First-principles data

[PET-OMat-S (machine-learned potential)] Sc2AsPO8 in I-4m2, No. 119, +0.75% biaxial strain in the (001) plane: energy relative to the unstrained structure = 0.822 meV per atom, average in-plane normal stress (+ tensile, − compressive) = 1.523 GPa
[PBE] Mn3S4 in Fd-3m, No. 227 (remark: not the ground state): calculated bandgap = 0.00 eV
[LDA] In8Te2Se3S3 in Cm, No. 8 (remark: doubtful: the gap is so narrow that the bands may be inverted): electron effective mass m* = 0.07 m_0
[LDA] zirconium disulfide, nanosheet: calculated bandgap = 0.96 eV
[r²SCAN] PtNiAlAs in Pmn2_1, No. 31, +1.5% biaxial strain in the (001) plane: DOS within ~0.2 eV of E_F = 0.305 states/eV per atom
[PBEsol] In2AlAsSb2 in F222, No. 22, -1.5% biaxial strain in the (001) plane: longest center-to-vertex distance in the Al coordination polyhedron = 3.032 Å, ε_zz (z normal to the (001) plane) = 1.201 %
[Tersoff (force field)] Ge5Si7 in Cm, No. 8, +1% biaxial strain in the (001) plane: energy relative to the unstrained structure = 1.987 meV per atom, average in-plane normal stress (+ tensile, − compressive) = 1.517 GPa
[PBE] AuCu in Pmmn: mean atomic volume = 15.1 Å3/atom; vs experiment: AuCu (P4/mmm): volume 14.39 Å³/atom (diffraction)
[PBE] LaPtIn in P-62m, No. 189: DOS within ~0.2 eV of E_F = 0.706 states/eV per atom
[PBE] HgZnTe2 in P-4m2, No. 115, -3% uniaxial strain along [001]: energy relative to the unstrained structure = 2.751 meV per atom, applied uniaxial stress (σ > 0 for tension) = -0.825 GPa
[PBE] W2MoSi6 in C222, No. 21, -3% biaxial strain in the (010) plane: energy relative to the unstrained structure = 40.34 meV per atom, average in-plane normal stress (+ tensile, − compressive) = -16.51 GPa
[PBEsol] In2Al3As4Sb in R3m, No. 160: lattice parameter a = 4.202 Å, lattice constant c = 51.38 Å, theoretical density = 4.642 g/cm^3, average distance from each atom to its closest neighbor = 2.509 Å, shortest bond length from Al to its first coordination sphere = 2.449 Å, longest center-to-vertex distance in the Al coordination polyhedron = 2.615 Å
[PET-OMat-S (machine-learned potential)] MnReS4 in P2/m: formation energy per atom = -0.39 eV/atom
[PBE] MgZnO2 in C2/m, at 10 GPa: calculated bandgap = 2.59 eV; vs experiment: Mg0.5Zn0.5O (alloy): band gap 4.5 eV (film)
[PBE] lithium fluoride in Fm-3m, No. 225: bulk modulus = 64 GPa; vs experiment: bulk modulus 66.7 GPa (length change)
[PBE] VMoN2 in P4/mmm: mean atomic volume = 9.6 Å3/atom
[PBE0@PBE] Mo4S5Se3 in Pm, No. 6: calculated smallest direct gap = 2.285 eV
[MACE-MPA-0 (machine-learned potential)] SrSnSe3 in Pnma: formation energy per atom = -0.94 eV/atom
[PBE] Ge2ZrTiO6 in P4/mmm, No. 123, at 8 GPa: ΔV/V_0 = -4.348 %
[PET-OMat-S (machine-learned potential)] Si8C3Ge5 in Cm, -1.2% biaxial strain in the (001) plane: energy relative to the unstrained structure = 2.759 meV per atom, average in-plane normal stress (+ tensile, − compressive) = -0.781 GPa
[GW (G₀W₀@PBEsol)] cubic STO: calculated bandgap = 3.26 eV; vs experiment: band gap 3.3 eV (perovskite)
[MACE-MPA-0 (machine-learned potential)] Hf3Zr2O10 in I4/mmm, No. 139: formation energy per atom = -3.58 eV/atom
[PET-OMAD-S (machine-learned potential)] 2H-silver, -1% uniaxial strain along [0001]: mean atomic volume = 16.6 Å3/atom; vs experiment: unstrained Ag (P63/mmc): volume 17.81 Å³/atom (diffraction)
[PBE] Sr2ZrNbO6 in P4/mmm: theoretical density = 5.414 g/cm^3, average distance from each atom to its closest neighbor = 2.213 Å, lattice parameter a = 4.117 Å, lattice constant c = 8.241 Å, avg. NN distance at the Zr site (6 neighbors) = 2.074 Å
[r²SCAN] C14 Laves phase NbFe2 in P63/mmc, +2.25% shear strain between [0001] and [1-100]: DOS within ~0.4 eV of E_F = 0.968 states/eV per atom, spin polarization P close to the Fermi level = 23.43 %, largest single-site spin moment (m_max) = 2.438 Bohr magnetons
[r²SCAN] ScGaO3 in R-3, No. 148: formation energy per atom = -2.92 eV/atom
[PET-OMat-S (machine-learned potential)] ZrVN2 in R-3m: Hill-averaged shear modulus G_H = 124.3 GPa, VRH-averaged elastic modulus E = 315.0 GPa, single-crystal elastic constant C11 = 359.2 GPa, single-crystal elastic constant C12 = 141.2 GPa, single-crystal elastic constant C13 = 159.3 GPa, single-crystal elastic constant C33 = 393.7 GPa
[SevenNet-0 (machine-learned potential)] Al3P2As in P3m1, No. 156, +0.75% uniaxial strain along [0001]: frequency of the lowest Γ-point optical mode (negative values denote imaginary frequencies) = 84.33 1/cm
[MACE-MPA-0+D3(BJ) (machine-learned potential)] YLuO3 in R32: formation energy per atom = -3.83 eV/atom
[MACE-MPA-0 (machine-learned potential)] PbCaRu2O6 in I-42m, -1% uniaxial strain along [100]: energy relative to the unstrained structure = 0.382 meV per atom, applied uniaxial stress (σ > 0 for tension) = -0.987 GPa
[PBEsol] L12 Ni3Pt in Pm-3m, No. 221 (remark: doubtful): bulk modulus = 237 GPa
[r²SCAN] LiVSeO4 in Pnma: calculated lowest unoccupied minus highest occupied band energy on the Brillouin-zone sampling grid (can exceed the band gap, 0 if smaller than 0.1 eV) = 0.00 eV